Calculated properties

Compound; Symmetry; System; Theory; Remark; Result; observed
CdCl2-type cobaltous chloride; R-3m, rhombohedral; -; PBE0; -; formation enthalpy -1.3 eV atom⁻¹; formation enthalpy -313 kJ/mol (CdCl2 type)
manganomanganic oxide; I4_1/amd, tetragonal; -; r2SCAN+D3; D3 may have made this false; bulk modulus 147 GPa; bulk modulus 137 GPa (hausmannite, powder, isothermal, K' assumed 4, diamond anvil cell XRD)
Pb3Zr5; P6_3/mcm, hexagonal; -; r2SCAN, corrected for spin-orbit coupling; -; formation enthalpy -0.4 eV atom⁻¹; formation enthalpy -404 kJ/mol, or -0.524 eV per atom (give or take 0.032, by direct synthesis calorimetry)
dwornikite (NiSO4·H2O); -; -; GGA-PBEsol; -; "stiffness matrix element C33 101 GPa; stiffness matrix element C44 37.4 GPa; stiffness matrix element C66 30.5 GPa"; -
MoPt2-type VPt2; Immm; -; AM05; -; "a-axis length 2.705 Å; b 3.773 Å; c 8.282 Å"; a = 2.73, b = 3.8, c = 8.323 Å (diffraction, on the paper's own axes)
dithulium trisulfide; Ia-3, cubic; -; r²SCAN; -; mean atomic volume 24 Å^3/atom; volume 24.35 Å³/atom (diffraction)
Hf5Sn3; P63/mcm; -; GGA-PBEsol; -; "a-axis length 8.347 Å; c 5.656 Å"; a = 8.333, c = 5.694 Å (X-ray powder diffraction)
tetragonal magnesium dihydride; -; -; rVV10; -; formation enthalpy -0.3 eV atom⁻¹; formation enthalpy -75.3 kJ/mol (298.15 K)
rock-salt lithium hydride; -; -; PBE0; -; theoretical bandgap 4.6 eV; -
rock-salt SmTe; Fm-3m; 4f electrons in the valence; DFT-LDA; -; a-axis length 6.269 Å; a = 6.594 Å (cubic)
inverse spinel cobalt gallate; Imma, orthorhombic; -; PBE+U; of the electrons alone, at long wavelengths; "n 2.16; optical anisotropy Δn 0.0271"; CoGa2O4 (spinel, Fd-3m): refractive index 1.98 (single crystal, at 800 nm, ellipsometry)
Mn2Ta; P6_3/mmc, hexagonal; -; r2SCAN0; -; mean atomic volume 16 Å^3/atom; volume 13.26 Å³/atom (diffraction)
triuranium silicide; I4/mcm, tetragonal; on the r2SCAN structure; RPA; -; formation enthalpy -0.4 eV atom⁻¹; formation enthalpy -22 kcal/mol (298 K)
CsCl-type AgY; -; -; r2SCANh; -; mean atomic volume 24 Å^3/atom; volume 23.52 Å³/atom (diffraction)
cadmium monoxide; Fm-3m, cubic; -; AM05; -; mean atomic volume 13 Å^3/atom; volume 12.95 Å³/atom (diffraction)
chromium gallium carbide; P6_3/mmc, hexagonal; -; rev-vdW-DF2; -; "stiffness matrix element C33 326 GPa; stiffness matrix element C44 131 GPa; stiffness matrix element C66 119 GPa"; -